First-principles data

[Boltzmann equation in PET-MAD, on a structure that the potential relaxed and DFT didn't] sinoite (Si2ON2), temperature: 300: off-diagonal share of the lattice thermal conductivity at room temperature in an MLIP-based BTE calculation = 0.30 %, 4ph share of the total scattering rate of heat-carrying phonons at room temperature (phonon BTE with an ML potential) = 5.1 %, phonon mean free path at 50% cumulative lattice thermal conductivity at room temperature (BTE, machine-learning potential) = 185.0 nm, aa component of the lattice thermal conductivity tensor at room temperature (phonon Boltzmann equation, ML interatomic potential) = 73.60 W/m-K, lattice thermal conductivity along the b axis at room temperature from the Boltzmann transport equation with a machine-learning potential = 82.78 W/m-K, κL along c at room temperature (MLIP-BTE) = 86.47 W/m-K
[Boltzmann equation in PET-MAD, on a structure that the potential relaxed and DFT didn't] monoclinic Ca2Ti3O8 in C2/m, no. 12, temperature: 300: off-diagonal share of the lattice thermal conductivity at room temperature in an MLIP-based BTE calculation = 24.51 %, 4ph share of the total scattering rate of heat-carrying phonons at room temperature (phonon BTE with an ML potential) = 15.8 %, phonon mean free path at 50% cumulative lattice thermal conductivity at room temperature (BTE, machine-learning potential) = 12.7 nm, aa component of the lattice thermal conductivity tensor at room temperature (phonon Boltzmann equation, ML interatomic potential) = 2.92 W/m-K, lattice thermal conductivity along the b axis at room temperature from the Boltzmann transport equation with a machine-learning potential = 3.74 W/m-K, κL along c at room temperature (MLIP-BTE) = 3.93 W/m-K
[Boltzmann equation in PET-MAD, on a structure that the potential relaxed and DFT didn't] orthorhombic MgAl2GeN4 in Pmn21, no. 31, temperature: 300: off-diagonal share of the lattice thermal conductivity at room temperature in an MLIP-based BTE calculation = 0.25 %, 4ph share of the total scattering rate of heat-carrying phonons at room temperature (phonon BTE with an ML potential) = 1.6 %, phonon mean free path at 50% cumulative lattice thermal conductivity at room temperature (BTE, machine-learning potential) = 296.5 nm, aa component of the lattice thermal conductivity tensor at room temperature (phonon Boltzmann equation, ML interatomic potential) = 84.76 W/m-K, lattice thermal conductivity along the b axis at room temperature from the Boltzmann transport equation with a machine-learning potential = 83.55 W/m-K, κL along c at room temperature (MLIP-BTE) = 80.97 W/m-K
[Boltzmann equation in PET-MAD, on a structure that the potential relaxed and DFT didn't] perovskite YScO3, temperature: 300: off-diagonal share of the lattice thermal conductivity at room temperature in an MLIP-based BTE calculation = 12.42 %, 4ph share of the total scattering rate of heat-carrying phonons at room temperature (phonon BTE with an ML potential) = 6.2 %, phonon mean free path at 50% cumulative lattice thermal conductivity at room temperature (BTE, machine-learning potential) = 23.5 nm, aa component of the lattice thermal conductivity tensor at room temperature (phonon Boltzmann equation, ML interatomic potential) = 3.74 W/m-K, lattice thermal conductivity along the b axis at room temperature from the Boltzmann transport equation with a machine-learning potential = 4.80 W/m-K, κL along c at room temperature (MLIP-BTE) = 5.02 W/m-K [experiment: YScO3 (cubic sesquioxide, Ia-3): thermal conductivity = 4.1 W/(m K) (single crystal, undoped)]
[Boltzmann equation in PET-MAD, on a structure that the potential relaxed and DFT didn't] tetragonal ordered InSb0.5P0.5 in I-42d, no. 122, temperature: 300: off-diagonal share of the lattice thermal conductivity at room temperature in an MLIP-based BTE calculation = 0.85 %, 4ph share of the total scattering rate of heat-carrying phonons at room temperature (phonon BTE with an ML potential) = 13.5 %, phonon mean free path at 50% cumulative lattice thermal conductivity at room temperature (BTE, machine-learning potential) = 350.3 nm, aa component of the lattice thermal conductivity tensor at room temperature (phonon Boltzmann equation, ML interatomic potential) = 12.67 W/m-K, lattice thermal conductivity along the b axis at room temperature from the Boltzmann transport equation with a machine-learning potential = 12.67 W/m-K, κL along c at room temperature (MLIP-BTE) = 12.34 W/m-K
[Boltzmann equation in PET-MAD, on a structure that the potential relaxed and DFT didn't] trigonal Ca4As2O9 in P-3c1, no. 165, temperature: 300: off-diagonal share of the lattice thermal conductivity at room temperature in an MLIP-based BTE calculation = 33.27 %, 4ph share of the total scattering rate of heat-carrying phonons at room temperature (phonon BTE with an ML potential) = 8.3 %, phonon mean free path at 50% cumulative lattice thermal conductivity at room temperature (BTE, machine-learning potential) = 4.9 nm, aa component of the lattice thermal conductivity tensor at room temperature (phonon Boltzmann equation, ML interatomic potential) = 1.78 W/m-K, lattice thermal conductivity along the b axis at room temperature from the Boltzmann transport equation with a machine-learning potential = 1.78 W/m-K, κL along c at room temperature (MLIP-BTE) = 2.27 W/m-K
[Boltzmann equation in PET-OMat, on a structure that the potential relaxed and DFT didn't] NiTiO3 in R-3, temperature: 300: off-diagonal share of the lattice thermal conductivity at room temperature in an MLIP-based BTE calculation = 5.33 %, 4ph share of the total scattering rate of heat-carrying phonons at room temperature (phonon BTE with an ML potential) = 4.4 %, phonon mean free path at 50% cumulative lattice thermal conductivity at room temperature (BTE, machine-learning potential) = 46.0 nm, aa component of the lattice thermal conductivity tensor at room temperature (phonon Boltzmann equation, ML interatomic potential) = 9.03 W/m-K, lattice thermal conductivity along the b axis at room temperature from the Boltzmann transport equation with a machine-learning potential = 9.03 W/m-K, κL along c at room temperature (MLIP-BTE) = 9.89 W/m-K
[Boltzmann equation in PET-MAD, on a structure that the potential relaxed and DFT didn't] hexagonal LuInO3 in P63cm, no. 185, temperature: 300: off-diagonal share of the lattice thermal conductivity at room temperature in an MLIP-based BTE calculation = 5.00 %, 4ph share of the total scattering rate of heat-carrying phonons at room temperature (phonon BTE with an ML potential) = 4.0 %, phonon mean free path at 50% cumulative lattice thermal conductivity at room temperature (BTE, machine-learning potential) = 62.2 nm, aa component of the lattice thermal conductivity tensor at room temperature (phonon Boltzmann equation, ML interatomic potential) = 7.51 W/m-K, lattice thermal conductivity along the b axis at room temperature from the Boltzmann transport equation with a machine-learning potential = 7.51 W/m-K, κL along c at room temperature (MLIP-BTE) = 10.22 W/m-K
[Boltzmann equation in PET-MAD, on a structure that the potential relaxed and DFT didn't] Na6MgCl8 in Fm-3m, temperature: 300: off-diagonal share of the lattice thermal conductivity at room temperature in an MLIP-based BTE calculation = 29.08 %, 4ph share of the total scattering rate of heat-carrying phonons at room temperature (phonon BTE with an ML potential) = 12.8 %, phonon mean free path at 50% cumulative lattice thermal conductivity at room temperature (BTE, machine-learning potential) = 5.4 nm, aa component of the lattice thermal conductivity tensor at room temperature (phonon Boltzmann equation, ML interatomic potential) = 1.41 W/m-K, lattice thermal conductivity along the b axis at room temperature from the Boltzmann transport equation with a machine-learning potential = 1.41 W/m-K, κL along c at room temperature (MLIP-BTE) = 1.41 W/m-K
[Boltzmann equation in PET-MAD, on a structure that the potential relaxed and DFT didn't] AlTaO4 in Pbcn, temperature: 300: off-diagonal share of the lattice thermal conductivity at room temperature in an MLIP-based BTE calculation = 6.07 %, 4ph share of the total scattering rate of heat-carrying phonons at room temperature (phonon BTE with an ML potential) = 3.7 %, phonon mean free path at 50% cumulative lattice thermal conductivity at room temperature (BTE, machine-learning potential) = 41.5 nm, aa component of the lattice thermal conductivity tensor at room temperature (phonon Boltzmann equation, ML interatomic potential) = 13.88 W/m-K, lattice thermal conductivity along the b axis at room temperature from the Boltzmann transport equation with a machine-learning potential = 7.40 W/m-K, κL along c at room temperature (MLIP-BTE) = 11.89 W/m-K [experiment: AlTaO4 (C2/m): thermal conductivity = 3.9 W/(m K) (polycrystal, 94.5% dense, 298 K, laser flash with DSC heat capacity)]
[Boltzmann equation in PET-MAD, on a structure that the potential relaxed and DFT didn't] tetragonal CaAl2SnAs4 in I-42m, no. 121, temperature: 300: off-diagonal share of the lattice thermal conductivity at room temperature in an MLIP-based BTE calculation = 2.22 %, 4ph share of the total scattering rate of heat-carrying phonons at room temperature (phonon BTE with an ML potential) = 9.4 %, phonon mean free path at 50% cumulative lattice thermal conductivity at room temperature (BTE, machine-learning potential) = 19.5 nm, aa component of the lattice thermal conductivity tensor at room temperature (phonon Boltzmann equation, ML interatomic potential) = 4.84 W/m-K, lattice thermal conductivity along the b axis at room temperature from the Boltzmann transport equation with a machine-learning potential = 4.84 W/m-K, κL along c at room temperature (MLIP-BTE) = 3.30 W/m-K
[Boltzmann equation in PET-MAD, on a structure that the potential relaxed and DFT didn't] tetragonal ordered In0.5Al0.5Sb in P-4m2, no. 115, temperature: 300, grain: 20: off-diagonal share of the lattice thermal conductivity at room temperature in an MLIP-based BTE calculation = 0.24 %, 4ph share of the total scattering rate of heat-carrying phonons at room temperature (phonon BTE with an ML potential) = 20.5 %, phonon mean free path at 50% cumulative lattice thermal conductivity at room temperature (BTE, machine-learning potential) = 302.6 nm, aa component of the lattice thermal conductivity tensor at room temperature (phonon Boltzmann equation, ML interatomic potential) = 14.40 W/m-K, lattice thermal conductivity along the b axis at room temperature from the Boltzmann transport equation with a machine-learning potential = 14.40 W/m-K, κL along c at room temperature (MLIP-BTE) = 12.62 W/m-K